DFT results

compound & symmetry & system & functional & mean atomic volume [Å³ per atom] & experiment \\
\hline
spinel Ge$_2$SiN$_4$ & - & +3% biaxial strain parallel to (111) & r2SCAN & 9.8 & - \\
BeAg2TiSe4 & I-4 & at 2 GPa & r2SCAN & 22.6 & - \\
ordered PbS$_{0.6}$Te$_{0.4}$ & C2/m & - & r2SCAN & 29.8 & - \\
Al5NP4 & R3m & - & r2SCAN & 18.4 & - \\
CdAgPdHf & F$\bar{4}$3m & - & rMS-RPBEl & 17.9 & - \\
UCu$_3$O$_4$ & I4/mmm & - & PBEsol & 10.9 & - \\
V$_3$C$_2$ & R$\bar{3}$c & - & r2SCAN+SOC & 10.2 & - \\
ordered Mg$_{0.25}$Hg$_{0.75}$Te & P$\bar{4}$3m & - & r2SCAN+D4 & 34.6 & - \\
CsZnP & P63/mmc & - & PBEsol & 27.3 & - \\
Ga$_6$CuLa & P4/mmm & - & HSE03 & 18.9 & - \\
PtNO$_2$F$_6$ & Cmmm & - & rVV10 & 12.9 & - \\
Sn$_3$NiBa & I4mm & - & HISS+SOC & 25.1 & - \\
ordered SnS$_{0.25}$Se$_{0.25}$Te$_{0.5}$ & R3m & +1.2% biaxial strain parallel to (11$\bar{2}$0) & PET-OMat-S (machine-learned potential) & 30.2 & - \\
Si & Ia-3 & +2.4% uniaxial strain along [111] & PET-MAD-S 1.6 (machine-learned potential) & 18.6 & unstrained Si (Ia-3): volume = 18.26 Å³/atom (diffraction) \\
CoRhPt4Al6 & I4/mmm & - & rev-vdW-DF2 & 14.0 & - \\
rock-salt strontium sulfide & - & - & LDA & 25.7 & volume = 27.14 Å³/atom (diffraction) \\
NbAu2 & P6/mmm & - & MS-PBEl & 16.9 & volume = 16.69 Å³/atom (diffraction) \\
MgB$_2$GeN$_4$ & I$\bar{4}$2m & +2.4% [100] uniaxial strain & rev-vdW-DF2 & 8.7 & - \\
Ir$_2$BaBP & I4mm & - & r2SCAN & 18.7 & - \\
BiSr$_3$O & Pm$\bar{3}$m & - & PBEsol & 26.9 & - \\
Ga$_2$In$_3$AgS$_4$Se$_4$ & P$\bar{4}$ & - & r2SCAN & 25.8 & - \\
CuAuBa$_2$ & R3m & -2.4% [1$\bar{1}$00] uniaxial strain & PBEsol & 35.7 & - \\
Sc$_4$SrBa$_2$O$_9$ & R$\bar{3}$m & - & rigid-ion Morse (force field) & 14.5 & - \\
ordered CdSnP$_{0.5}$As$_{1.5}$ & C2 & - & PBEsol & 27.2 & - \\
ordered Cd$_{0.4}$Zn$_{0.6}$Se & Imm2 & - & PET-OMAD-S (machine-learned potential) & 24.5 & - \\
TiCoAgCu & P4mm & at 4 GPa & r2SCAN+rVV10 & 13.3 & - \\
monoclinic Ca6SeSTe4 & #12 & - & PET-MAD-S 1.6 (machine-learned potential) & 29.7 & - \\
Ti$_5$ZrN$_6$ & P4/mmm & - & GFN1-xTB (tight binding) & 9.3 & - \\
seleninyl fluoride & P2$_1$/m & - & LDA & 14.2 & SeOF2 (Pca21): volume = 16.44 Å³/atom (diffraction) \\
RhRu$_3$ & Pm$\bar{3}$m & - & PET-OMAD-S (machine-learned potential) & 13.4 & - \\
W4S5Se3 & P3m1 & - & rVV10 & 19.6 & - \\
Rb2PdF6 & Fm-3m & - & r2SCAN & 17.2 & volume = 17.48 Å³/atom (diffraction) \\